Sr2Ag2ZrS5(010) slab in C2/m, d_slab = 7.7 Å; DFT-r2SCAN; electron affinity: 3.38 eV
CsUAuTe3 in Cmcm, (110) surface, 8.4 Å film; DFT-PBEsol; calculated band gap: 0.00 eV
Li2O in Pnma, (010) surface, 9.3 Å film; DFT-PBEsol; calculated band gap: 2.65 eV [expt.: bulk Li2O (Fm-3m): band gap 8.0 eV]
K2LiScCl6 in I4/m, Ba substituting for K, 1 in 10; DFT-PBEsol; calculated widest gap near the Fermi level: 4.064 eV; calculated gap between filled and empty levels: 0.000 eV
Li2SrSnSe4 in I-42m, neutral interstitial Li (Li_i), 32-atom host supercell, chemical potentials taken from the elemental phases; rSCAN (remark: doubtful: it includes the strain energy of another functional's geometry); formation energy: 0.20 eV
ordered PtSe1.5Te0.5 in Pm, nanosheet, 2-layer-thick film; r²SCAN+D3(BJ); mean distance to the nearest neighbour: 2.536 Å; height between the outermost atoms: 8.419 Å; mean spacing of the layers: 5.483 Å
Ta3TiMo2Pt2 in I4mm; DFT-HSE06; calculated band gap: 0.00 eV
Be2Ru(10-10) slab in P63/mmc, d_slab = 11.2 Å; HSE03; calculated band gap: 0.00 eV [expt.: bulk Be2Ru (phase not stated): band gap 0 eV (a metal, no gap)]
hafnium disulfide in R-3m, nanosheet, 3-layer-thick film; optB88-vdW; ionization potential: 6.71 eV
Cu2BiO4 in C2/c, Sb substituting for Bi, 1 in 4; DFT-PBEsol (remark: doubtful: it relaxed to a cell whose proportions differ from the given one's by over 8%); density of states within about 0.4 eV of the Fermi level: 0.455 states/eV per atom; spin polarisation near the Fermi level: 4.54 %; net spin moment of the cell: 2.127 μB; largest spin moment on one atom: 0.317 μB
Hf3Sb in P1, Bi substituting for Sb, 1 in 8; DFT-r2SCAN; substitution energy: 1.16 eV
TaWMo14 in P4/mmm; r²SCAN-L; density of states within about 0.4 eV of the Fermi level: 0.587 states/eV per atom
L12 TiIr3 in Pm-3m, Sc dopant on a Ti site (Sc_Ti), substituted fraction x = 1/8; r²SCAN+SOC; density of states within about 0.4 eV of the Fermi level: 0.724 states/eV per atom
GeSi7 in P2/c; DFT-HSE06; calculated widest gap near the Fermi level: 1.119 eV; calculated gap between filled and empty levels: 1.119 eV
Fe4Co in P-3m1, Ni dopant on a Fe site (Ni_Fe) (site 3 of 4), 4.17% Ni substitution; DFT-PBEsol; density of states within about 0.4 eV of the Fermi level: 1.465 states/eV per atom
TaPd9Sb2 in P4/mmm, neutral vacancy on the Sb sublattice (V_Sb), 24-atom host supercell, chemical potentials taken from the elemental phases; DFT-HSE06 (remark: doubtful: it includes the strain energy of another functional's geometry); formation energy: 1.95 eV
MgCd2SeTe2 in P1, Sb dopant on a Se site (Sb_Se) (next to 2 Cd and 2 Mg), substituted fraction x = 1/6; DFT-r2SCAN; calculated widest gap near the Fermi level: 0.771 eV; calculated gap between filled and empty levels: 0.323 eV
Mo3S5Te in Cm; rVV10 (remark: without LO-TO splitting); highest zone-center phonon frequency: 422 cm⁻¹
Y2MnSnO6 in R3, neutral H interstitial, 40-atom cell, from the pure elements; DFT-PBEsol; formation energy: 1.22 eV
In2Al3GaP4As2 in C2; GFN1-xTB (tight binding); longitudinal speed of sound in a polycrystal: 5.149 km/s; transverse speed of sound in a polycrystal: 2.592 km/s; elastic Debye temperature: 303.6 K
YIrAl4Si2 in P4/mmm, Zn dopant on an Al site (Zn_Al), substituted fraction x = 1/16; PET-OMat-S (machine-learned potential); substitution energy: 0.34 eV
In4Ga4SeSTe6 in Pm; DFT-r2SCAN; density of states within about 0.4 eV of the Fermi level: 0.372 states/eV per atom
In2Ga2S3Se in R3m, neutral O interstitial, 32-atom cell, from the pure elements; SevenNet-l3i5+D3(BJ) (machine-learned potential); formation energy: -0.23 eV
Sc4RhZnGa2 in R-3m, neutral vacancy on the Ga sublattice (V_Ga), 32-atom host supercell, chemical potentials taken from the elemental phases; DFT-PBEsol; formation energy: 1.96 eV